Calculated properties

According to HISS, the (010) Ti4W surface (space group P21/m) (4.6 Å thin film) has a theoretical VBM–CBM gap of 0.00 eV.
At the PBEsol level, the (11-20) ordered AlP0.25As0.75 surface (space group P3m1) (7.9 Å thin film) shows a theoretical VBM–CBM gap of 1.66 eV.
At the HSE06 level, the (010) MgAg5Ga6 surface (space group C2/m) (8.8 Å thin film) shows a theoretical VBM–CBM gap of 0.00 eV.
At the HSE06 level, the (010) surface of Co3Si (space group Cmcm) (7.3 Å film) shows a theoretical VBM–CBM gap of 0.00 eV. Measurements on bulk Co3Si (phase not stated) find a band gap of 0 eV (metallic, no gap).
According to r²SCAN, the (10-10) Pb5SnS4Se2 surface (space group P-3m1) (10.9 Å thin film) has a theoretical VBM–CBM gap of 0.95 eV.
At the PBEsol level, the (100) surface of HgZnSeTe (space group Pmn21) (8.5 Å film) shows a theoretical VBM–CBM gap of 1.10 eV.
At the HSE06 level, B-type Y2O3 shows a theoretical VBM–CBM gap of 5.62 eV. Experiment gives Y2O3 (Ia-3) a band gap of 5.5 eV.
At the HSE06 level, the (110) Rb2TeSe2 surface (space group Cmc21) (12.7 Å thin film) shows a theoretical VBM–CBM gap of 1.96 eV.
At the LDA level, a two-dimensional (2D) nanosheet of MoReS3Te (space group Pm) (3L) shows a theoretical VBM–CBM gap of 0.00 eV.
At the LDA level, BaMgCu (space group P4/nmm) shows a theoretical VBM–CBM gap of 0.00 eV.
At the HSE06+D3(BJ) level, a two-dimensional (2D) nanosheet of Ta5Te2 (space group I4/mmm) (2L) shows a theoretical VBM–CBM gap of 0.00 eV.
At the HSE06 level, the (10-10) surface of CrPdP (space group P-62m) (21.9 Å film) shows a theoretical VBM–CBM gap of 0.00 eV.
At the evGW0@r2SCAN level, Sr2AuP (space group R3m) shows a theoretical VBM–CBM gap of 1.12 eV.
At the HSE06 level, a two-dimensional (2D) nanosheet of PbI2 (space group P3m1) (4L) shows a theoretical VBM–CBM gap of 3.02 eV. Experiment gives PbI2 (R-3m) a band gap of 2.8 eV (film, 2 layers, scanning tunnelling spectroscopy).
At the HISS level, the (10-11) ScCr6Ge6 surface (space group P6/mmm) (3.8 Å thin film) shows a theoretical VBM–CBM gap of 0.00 eV.
At the r²SCAN level, the (010) AuSn3Sb surface (space group P21/c) (6.7 Å thin film) shows a theoretical VBM–CBM gap of 0.00 eV.
At the HSE06 level, alpha-RuP4 shows a theoretical VBM–CBM gap of 1.50 eV. Measurements on RuP4 (P21/c) find a band gap of 0.38 eV (r, CdP4 type, powder, 300 to 500 K, thermal gap, twice the resistivity activation energy, resistivity vs temperature).
According to r²SCAN, a two-dimensional (2D) nanosheet of HfSeTe (space group Cm) (2L) (remark: doubtful: the gap is so narrow that the bands may be crossed or inverted) has a theoretical VBM–CBM gap of 0.07 eV.
According to r²SCAN, the (001) CaGaAl2 surface (space group Pnma) (11.3 Å thin film) has a theoretical VBM–CBM gap of 0.00 eV.
At the r²SCAN level, the (010) AgInTiS3 surface (space group Cmcm) (7.6 Å thin film) shows a theoretical VBM–CBM gap of 0.00 eV.
At the HSE06 level, Cu10Zn8InSn (space group I4/mmm) shows a theoretical VBM–CBM gap of 0.00 eV.
At the HSE03 level, NiNbO4 (space group C2/m) shows a theoretical VBM–CBM gap of 0.00 eV.
According to HISS, a (100)-oriented slab of Sc3SiSe (about 15 Å thick, orientation given in the ordered crystal's axes, with yttrium in place of the outermost scandium) has a theoretical VBM–CBM gap of 0.00 eV.
At the r²SCAN level, YLuS2Te (space group C2) shows a theoretical VBM–CBM gap of 2.14 eV.